Calculated properties

Compound & Space group & Theory & Bulk modulus [GPa] & expt. \\
\hline
Be$_{5}$Ni$_{4}$Co & R$\bar{3}$m & r²SCAN & 203 & - \\
BaSi2 & P4332 & r2SCAN+rVV10 & 59 & BaSi2 (Pnma): bulk modulus 27.9 GPa \\
tetragonal Tm2CuO4 & I4/mmm, tetragonal & r2SCAN+U & 173 & - \\
Zr6MnRu3Ga2O2 & R-3m & r²SCAN & 173 & - \\
Mo$_{4}$O$_{11}$P$_{2}$ & P$\bar{1}$ & r2SCAN+U & 134 & - \\
CsCeBO$_{3}$CN$_{2}$ & P$\bar{1}$ & r2SCAN+rVV10 & 54 & - \\
GaCoMn$_{2}$ & Cmcm & r²SCAN & 118 & - \\
MoCoSi & Imma & r²SCAN & 283 & - \\